Computed values

crystal, space group, case, method, volume per atom [Å³ per atom], measured
monoclinic C18H8N4O2, C2/m, at a pressure of 4 GPa, DFT-LDA, 8, "C18H8N4O2 (C2/m) at ambient pressure: volume = 10.04 Å³/atom (296 K, diffraction)"
rhombohedral GaB4N3P2, R3m, -, GGA-PBEsol, 9, -
orthorhombic MgFe2O3, Immm, -, MACE-MPA-0 (machine-learned potential), 11, -
monoclinic HfZr2PtS8, P2/m, -, rev-vdW-DF2, 21, -
rhombohedral RhCo3Ag, R3m, -, BEEF-vdW, 13, -
rhombohedral Y3Sc3Al2N8, R3m, -, r2SCAN+D3(BJ)-ATM, 12, -
YSc2GaN4, P1, Cm order with 46% unlike pairs, MACE-MPA-0 (machine-learned potential), 12, -
tetragonal ordered K0.5Na0.5TlCl4, I-4, "ε_[100] = -3%, uniaxial", r²SCAN, 28, -